{"formula": "HfTiZn", "sg": "P4/nmm", "xc": "r2SCAN+SOC", "volume [Å³/atom]": 18}
{"formula": "PbHg₄Se₂Te₃", "sg": "I4̄m2, No. 119", "xc": "rev-vdW-DF2", "volume [Å³/atom]": 36}
{"formula": "CaYIr₄", "sg": "F4̄3m, No. 216", "xc": "LDA", "volume [Å³/atom]": 17}
{"formula": "TiSi₃O₈", "sg": "Cmmm, No. 65", "xc": "LDA", "volume [Å³/atom]": 8}
{"formula": "barium metasilicate", "sg": "R3̄m, No. 166", "case": "-4.5% uniaxial strain along [1-100]", "xc": "PBEsol", "volume [Å³/atom]": 11}
{"formula": "Cd₂HgS₃", "sg": "P6₃mc, No. 186", "xc": "HSE06", "volume [Å³/atom]": 26}
{"formula": "4H hexagonal elemental silver", "case": "-1.2% uniaxial strain along [11-20]", "xc": "GFN1-xTB (tight binding)", "volume [Å³/atom]": 19, "expt.": "unstrained Ag (P63/mmc): volume = 18.04 Å³/atom (diffraction)"}
{"formula": "Fe₄Co₂Al₃Si₃", "sg": "Imm2, No. 44", "xc": "PBEsol", "volume [Å³/atom]": 11}
{"formula": "RuGaGe", "sg": "F-43m", "xc": "SCAN", "volume [Å³/atom]": 16}
{"formula": "Pb₂HfNbO₆", "sg": "R3m, No. 160", "xc": "SOGGA", "volume [Å³/atom]": 13}
{"formula": "CdSnZn2Te4", "sg": "I-4", "case": "-0.75% uniaxial strain along [001]", "xc": "vdW-DF2", "volume [Å³/atom]": 38}
{"formula": "Cd₃Zn₃S₂Se₄", "sg": "Cm, No. 8", "xc": "PBEsol", "volume [Å³/atom]": 24}
{"formula": "YRu₆P₄", "sg": "P6̄m2, No. 187", "xc": "AM05", "volume [Å³/atom]": 14}
{"formula": "1T-HfSe2", "sg": "P-3m1", "case": "-0.75% biaxial strain in the (0001) plane", "xc": "rev-vdW-DF2", "volume [Å³/atom]": 25}
{"formula": "Be₃Zn₃SeTe₅", "sg": "P3m1, No. 156", "xc": "PBEsol", "volume [Å³/atom]": 24}
{"formula": "AlZr₂Ti", "sg": "P4/mmm, No. 123", "xc": "WC", "volume [Å³/atom]": 19}
{"formula": "Y₆Al₅InO₁₈", "sg": "Cm, No. 8", "xc": "PBEsol", "volume [Å³/atom]": 12}
{"formula": "Y2Ga2AlSb5", "sg": "R3m", "xc": "LC-ωPBE", "volume [Å³/atom]": 32}
{"formula": "Sr₄N₂HI", "sg": "R3̄m, No. 166", "xc": "PBE0+SOC", "volume [Å³/atom]": 23}
{"formula": "Nb5Sn", "sg": "Cmmm", "xc": "MACE-MPA-0 (machine-learned potential)", "volume [Å³/atom]": 19}
{"formula": "YHfSb", "sg": "I4/mmm, No. 139", "xc": "HSE06", "volume [Å³/atom]": 25}
{"formula": "Sr2TlInBrCl5", "sg": "P1", "xc": "MACE-MPA-0 (machine-learned potential)", "volume [Å³/atom]": 36}
{"formula": "gamma-CuTi-type TiAg", "case": "+2.4% uniaxial strain along [110]", "xc": "BEEF-vdW", "volume [Å³/atom]": 18, "expt.": "unstrained TiAg (P4/mmm): volume = 17.17 Å³/atom (diffraction)"}
{"formula": "SrAg2GaSn", "sg": "I4mm", "xc": "SevenNet-0 (machine-learned potential)", "volume [Å³/atom]": 24}